Li3CaGaTe4 (P-43m, cubic)
functional: GGA-PBEsol
incompressibility: 33 GPa

GeSi3O8 (C2)
functional: HSE
calculated direct band gap: 6.739 eV

CaZrRh6Si4 (P6/mmm, hexagonal)
functional: GGA-PBE
volume: 16.0 Å3/atom

SrHBr (P4/nmm, tetragonal)
functional: GW (G₀W₀@PBE)
calculated Eg: 5.63 eV

TiSiC2 (R3m), +1% biaxial strain in the (0001) plane
functional: PET-MAD-S 1.6+D3(BJ) (machine-learned potential)
volume: 11.7 Å3/atom

LiZnP (F-43m), +1% biaxial strain in the (001) plane
functional: GGA-PBE
remark: without LO-TO splitting
highest optical phonon frequency at Γ: 355 cm^-1
experiment: unstrained LiZnP (F-43m): highest zone-centre phonon 363 cm⁻¹ (Raman scattering)

AuAgAl (R3m, rhombohedral)
functional: GGA-PBE
DOS near EF (about ±0.2 eV): 0.268 states/eV per atom
average band velocity magnitude at EF: 10.51 10⁵ m/s

ordered Hf0.5Zr0.5SeTe, sheet, uniaxial strain εxx = +3%, x ∥ shortest lattice vector
functional: PET-MAD-S 1.6 (machine-learned potential)
strain energy per atom: 6.458 meV atom⁻¹
uniaxial stress (tension positive): 1.551 N/m

Fe3CoNi2 (P3m1, trigonal)
functional: EAM (force field)
lowest Γ-point phonon frequency excluding acoustic modes (imaginary reported as negative): 52.41 cm^-1

B3 AlP, uniaxially strained by +2.4% along [110]
functional: GGA-PBE
lowest Γ-point phonon frequency excluding acoustic modes (imaginary reported as negative): 418.1 cm^-1

ordered GaSb0.75As0.25 (P-43m, cubic), uniaxially strained by -1% along [001]
functional: PBE+D3(BJ)
calculated Eg: 0.00 eV
experiment: unstrained GaSb0.75As0.25 (alloy, F-43m): band gap 0.68 eV (polycrystal, 300 K, optical)

CdMnTi2O6 (R3)
functional: GGA-PBE
maximum local spin moment: 3.988 μB

HfCo3C2 (P6/mmm, hexagonal)
functional: MACE-MPA-0 (machine-learned potential)
remark: without LO-TO splitting
highest optical phonon frequency at Γ: 644 cm^-1

ordered Ga0.75Al0.25As (P3m1, trigonal)
functional: GGA-PBE
arithmetic mean of the Voigt and Reuss shear moduli: 39.57 GPa
E_Hill: 97.99 GPa
elastic modulus C11: 120.9 GPa
elastic modulus C12: 39.48 GPa
elastic modulus C13: 25.27 GPa

CuSnZn2O4 (C2/m, monoclinic), -1.5% (001) biaxial strain
functional: GGA-PBE
cell length a: 11.57 angstrom
lattice parameter b: 3.250 angstrom
c lattice constant: 6.296 angstrom
ρ: 5.996 g cm⁻³
average nearest-neighbor distance: 1.956 angstrom
shortest Sn–X distance (X in the first shell): 2.123 angstrom

Ag3Cu3Al2 (R-3m, rhombohedral)
functional: r²SCAN
remark: doubtful: it includes the strain energy of another functional's geometry
formation energy from the elements: -0.02 eV atom⁻¹

Pb3HfNb2O9 (Cmmm)
functional: DFT-LDA
formation energy from the elements: -2.54 eV atom⁻¹

FeCoGeSi (P2_1, monoclinic), +0.5% (001) biaxial strain
functional: GGA-PBE
cell length a: 4.567 angstrom
lattice parameter b: 4.567 angstrom
c lattice constant: 4.554 angstrom
ρ: 7.534 g cm⁻³
average nearest-neighbor distance: 2.333 angstrom
shortest Si–X distance (X in the first shell): 2.315 angstrom

HfSSe (P2/m, monoclinic), +1.5% (100) biaxial strain
functional: PBE+D3(BJ)
distance from S to its farthest first-shell neighbor: 2.561 angstrom
lattice strain Δd/d0 of the (100) planes: -0.611 %

anti-La2O3-type Mg3Sb2, -1.5% (0001) biaxial strain
functional: GGA-PBEsol
volume: 25.2 Å3/atom
experiment: unstrained Mg3Sb2 (P-3m1): volume 26.18 Å³/atom (diffraction)

VSSe, sheet
functional: r²SCAN
valence band maximum below the vacuum level: 6.05 eV

Ca2N (R-3m, rhombohedral), under an applied pressure of 3 GPa
functional: PET-OMAD-S (machine-learned potential)
volume: 21.7 Å3/atom
experiment: Ca2N (R-3m) at ambient pressure: volume 24.02 Å³/atom (298 K, diffraction)

HfSn2GeO8 (Pmmm)
functional: GGA-PBEsol
remark: doubtful
mean electronic dielectric constant ε∞: 4.695
static refractive index n(0) averaged over directions: 2.167

SnSi2Ge3 (Cm), Cm order
functional: GGA-PBEsol
formation energy from the elements: 0.06 eV atom⁻¹